IrMn (P4/mmm), -3% uniaxial strain along [110] by MACE-MPA-0 (machine-learned potential) => cell volume per atom 13 Å^3/atom [experimental value: unstrained IrMn (P4/mmm): volume = 13.53 Å³/atom (diffraction)]